Formula & Space group & Case & Theory & Remark & Result & measured \\
\hline
calcium neptunate & R$\bar{3}$m & - & GGA-PBE & - & E$_{form}$ -2.93 eV/atom & - \\
CsTlF$_3$ & I4/m & - & r²SCAN+rVV10 & - & volume per atom 21.2 Å³/atom & - \\
SrCa$_2$(O$_2$)$_3$ & P$\bar{6}$2m & - & r²SCAN & - & mass per unit volume 3.24 g/cm³; energy relative to competing phases 134 meV/atom; cohesive energy of the solid 4.55 eV/atom & - \\
Ba$_7$O$_2$(O$_2$)$_5$ & Cmcm & - & r²SCAN & - & total magnetic moment per atom 0.00 Bohr magnetons per atom & - \\
YBO3 & R-3c & - & r²SCAN+U & - & calculated bandgap energy 5.80 eV & - \\
LiClO4 & I-4 & - & HSE & - & total magnetic moment per atom 0.00 Bohr magnetons per atom & - \\
TlNi$_2$Se$_2$ & I4/mmm & spin polarization neglected & r²SCAN+rVV10 & - & mass per unit volume 8.15 g/cm³; cohesive energy of the solid 3.81 eV/atom; total DOS at the Fermi energy 0.89 per eV per atom & - \\
SrBe$_2$P$_2$ & I4/mcm & - & HSEsol & - & calculated direct band gap 2.03 eV; mass per unit volume 2.91 g/cm³; energy relative to competing phases 117 meV/atom & - \\
Li$_3$GaSn$_2$ & I4$_1$/amd & - & r²SCAN & - & volume per atom 18.9 Å³/atom & - \\
TiVNiAl$_7$ & I4/mmm & - & r²SCAN & - & mass per unit volume 3.99 g/cm³; energy relative to competing phases 35 meV/atom; cohesive energy of the solid 4.33 eV/atom; total DOS at the Fermi energy 0.52 per eV per atom & - \\
Cs3CrO4F & I4/mcm & compare: mixture & GGA-PBEsol & - & volume calculated with the PBEsol functional 21.25 Å³/atom; energy of formation ΔE$_f$ (GGA-PBEsol) -2.214 eV/atom & - \\
Rb$_2$Mn$_5$O$_8$ & C2 & - & r²SCAN & the magnetic order is undecided & largest local moment 3.96 μ_B; saturation magnetic polarisation J$_s$ 0.00 T; min(E$_{non}$-FM) − E$_{FM}$ -98.8 meV per magnetic atom & - \\
Ga$_4$O$_5$ & Pmm2 & - & r²SCAN & - & mass per unit volume 4.34 g/cm³; cohesive energy of the solid 4.69 eV/atom & - \\
BaCuSeF & P4/nmm & - & DD-r²SCANH with spin-orbit coupling & - & calculated bandgap energy 2.95 eV & band gap 3.0 eV (298 K, bulk sample, undoped) \\
LiNi$_3$O$_4$ & I4$_1$32 & - & r²SCAN+U & - & E$_{form}$ -1.35 eV/atom & - \\
YGa & I4$_1$/amd & - & GGA-PBE & - & volume per atom 24.1 Å³/atom & YGa (Cmcm): volume 23.79 Å³/atom (diffraction) \\
LiMgVF$_6$ & P4$_2$nm & - & r²SCAN+U & - & E$_{form}$ -3.43 eV/atom & - \\
Rb$_2$Pb$_2$S$_3$ & C2/c & - & r²SCAN+rVV10 & - & volume per atom 33.8 Å³/atom & - \\
α-sodium manganese dioxide & C2/m & - & PBE0 & - & largest local moment 3.29 μ_B; saturation magnetic polarisation J$_s$ 0.00 T; min(E$_{non}$-FM) − E$_{FM}$ -54 meV per magnetic atom & ordered moment 2.92 μB (for Mn, neutron powder diffraction) \\
Ba2Cr2V3O9 & P4/mmm & - & GGA-PBE & - & total magnetic moment per atom 0.01 Bohr magnetons per atom & - \\
PbBr2 & P-3m1 & - & r²SCAN+rVV10 & - & mass per unit volume 5.78 g/cm³; cohesive energy of the solid 3.04 eV/atom & PbBr2 (Pnma): density 6.66 g/cm³ (given as specific gravity), cohesive energy 2.42 eV per atom (heats of formation) \\
Au7P10I & P-62m & - & r²SCAN & - & volume per atom 21.0 Å³/atom & volume 20.36 Å³/atom (diffraction) \\
BaBOF3 & Cc & - & DD-r²SCANH with spin-orbit coupling & - & excess of the smallest direct bandgap over the fundamental bandgap at the DD-r2SCANH level 0.11 eV & - \\
YWN$_3$ & R3c & - & r²SCAN & - & total magnetic moment per atom 0.00 Bohr magnetons per atom & - \\
KScSe$_2$ & R$\bar{3}$m & - & GGA-PBE & - & E$_{form}$ -1.62 eV/atom & - \\
Pd8Al & I4/mmm & - & GGA-PBE & - & volume per atom 15.1 Å³/atom & - \\
Pt5B4 & Cmcm & - & GGA-PBE & - & B$_0$ 188 GPa & - \\
CsSmCdSe$_3$ & Cmcm & - & GGA-PBE & 4f moments left out & total magnetic moment per atom 0.00 Bohr magnetons per atom & - \\
iron tetrafluoride & Fdd2 & - & r²SCAN+U+rVV10 & - & total magnetic moment per atom 0.00 Bohr magnetons per atom & - \\
GdNiBC & P4/nmm & - & r²SCAN & - & relative increase in magnetic moments upon 1% volume expansion 0.02 % & - \\
potassium hexafluoroantimonate(V) & P$\bar{3}$1c & - & HSE & - & total magnetic moment per atom 0.00 Bohr magnetons per atom & - \\
Y$_3$O$_3$(BO$_3$) & R3c & - & HSE & - & total magnetic moment per atom 0.00 Bohr magnetons per atom & - \\